DFT results

We ran r2SCAN on HoAgSe2 (space group I41md) and found that its density is 7.32 g cm⁻³ and its formation energy ΔEcp relative to the most competing phases is 35 meV atom⁻¹. In the lab, HoAgSe2 (I41md) shows a density of 7.42 g/cm³ (tetragonal, AgYbS2 type, X-ray).

We ran PBE on Fe6SiP (space group #123) and found that its largest atomic magnetic moment is 2.60 μ_B, its saturation magnetization is 1.28 T, its abs((N_↑ − N_↓)/(N_↑ + N_↓)) at EF is 1 % and its E(lowest non-FM order) − E(FM) is 55 meV per magnetic atom.

We ran r2SCAN+rVV10 on CsAgFeF6 (space group P41) and found that its net spin moment is 0.00 Bohr magnetons per atom.

When MgRh4As2 (space group #136) is calculated with r2SCAN, the E_form is -0.44 eV atom⁻¹.

When Cs2PbHgF6 (space group #225) is calculated with PBEsol, harmonic, the softest optical mode frequency at q = 0 in GGA-PBEsol (negative if unstable) is -49 cm-1, the PBEsol wavenumber of the highest mode at q = 0 with no LO-TO correction is 420 cm-1, the minimum phonon wavenumber over wave vectors that double the unit cell (DFT-PBEsol, negative when imaginary) is -43 cm-1, the PBEsol frequency of the most unstable phonon mode (negative, or 0 if no mode is unstable) is -49 cm-1, the maximum lattice vibrational frequency at the PBEsol level is 420 cm-1 and the PBEsol phonon frequency of the octahedral tilting mode (imaginary shown as negative) is -49 cm-1.

We ran r2SCAN+rVV10 on RbGaS2 (space group C2/c) and found that its density is 3.28 g cm⁻³ and its cohesive energy of the solid is 3.71 eV atom⁻¹.

We ran r2SCAN on MnBeB (space group #62) and found that its largest atomic magnetic moment is 2.08 μ_B, its saturation magnetization is 0.00 T, its abs((N_↑ − N_↓)/(N_↑ + N_↓)) at EF is 0.0 % and its E(lowest non-FM order) − E(FM) is -23 meV per magnetic atom.

We ran LDA on LuCoB4 (space group Cmmm) and found that its TDDFT reflectance at 58.4 nm is 23.5 %, its TDDFT reflectance at 30.4 nm is 2.69 %, its absorption length at 58.4 nm (TDDFT) is 8.7 nm and its absorption length at 30.4 nm (TDDFT) is 11.4 nm.

We ran r2SCAN+rVV10 on LuN (space group Fm-3m) and found that its average volume per atom is 13.2 Å³/atom. When it is measured, the volume is 13.53 Å³/atom (diffraction).

We ran r2SCAN+U on CuMnTeO6 (space group #5) and found that its net spin moment is 0.22 Bohr magnetons per atom.

When Li2Fe3RuO8 (space group Cc) is calculated with HSE06, the E_form is -1.62 eV atom⁻¹.

We ran HSE06 on BiCdO2Cl (space group P21/m) and found that its E_form is -1.22 eV atom⁻¹.

We ran r2SCAN on HfTi2Ni9 (space group #12) (spin-unpolarized) and found that its density is 9.42 g cm⁻³, its cohesive energy of the solid is 5.27 eV atom⁻¹ and its density of states at the Fermi energy is 0.231 per eV per atom.

We ran r2SCAN on LiFePd2 (space group #123) and found that its average volume per atom is 13.5 Å³/atom.

When CrTc (space group #221) is calculated with r2SCAN, the E_form is 0.14 eV atom⁻¹.

When Ba4Pb3O10 (space group I4/mmm) is calculated with r2SCAN, the average volume per atom is 16.6 Å³/atom.

We ran r2SCAN on RuSb (space group #62) and found that its density is 10.00 g cm⁻³, its formation energy ΔEcp relative to the most competing phases is 65 meV atom⁻¹, its cohesive energy of the solid is 4.57 eV atom⁻¹ and its density of states at the Fermi energy is 0.94 per eV per atom.

We ran PBEsol on SmPd6In (space group #139) and found that its f → unoccupied band transition energy within Hubbard-I is 4.8 eV.

We ran r2SCAN on GdMo4C4 (space group I4/m) and found that its largest atomic magnetic moment is 6.95 μ_B, its saturation magnetization is 0.70 T, its abs((N_↑ − N_↓)/(N_↑ + N_↓)) at EF is 1 % and its E(lowest non-FM order) − E(FM) is 1 meV per magnetic atom.

We ran r2SCAN+U+rVV10 on Na3Cu2V3F22 (space group P-1) and found that its E_form is -2.68 eV atom⁻¹.

When NpO2(CO3) (space group #44) is calculated with r2SCAN+rVV10, the E_form is -2.35 eV atom⁻¹.

We ran r2SCAN+rVV10 on Ti3W2O11Cl2 (space group #2) and found that its modulus of rigidity is 36 GPa and its tensile modulus is 89 GPa.

We ran r2SCAN, static, by perturbation theory on CaB2O4 (space group Aea2) and found that its powder d_eff in the static limit is 1.16 pm/V and its max. static d_eff (all polarizations parallel) is 1.73 pm/V.

When RbScO2 (space group #122) is calculated with HSE06, the net spin moment is 0.00 Bohr magnetons per atom.

When VMnIr2 (space group #123) is calculated with r2SCAN, the calculated band-gap energy is 0.00 eV.

When KYSiSe4 (space group #19) is calculated with r2SCAN+rVV10, the E_form is -1.42 eV atom⁻¹.

When KLaTiTcO6 (space group #1) is calculated with r2SCAN, the average volume per atom is 12.1 Å³/atom.

When NiMn12Cl20F6 (space group #147) is calculated with r2SCAN+U+rVV10, the average volume per atom is 21.1 Å³/atom.

When β-BiAsO4 is calculated with r2SCAN, the net spin moment is 0.00 Bohr magnetons per atom.

When Mg2VF6 (space group #136) is calculated with r2SCAN+U, the E_form is -3.56 eV atom⁻¹.

When cotunnite-type MnF2 is calculated with r2SCAN+U, the net spin moment is 0.00 Bohr magnetons per atom.

When Na5Hg3 (space group #55) is calculated with PBE, the net spin moment is 0.00 Bohr magnetons per atom.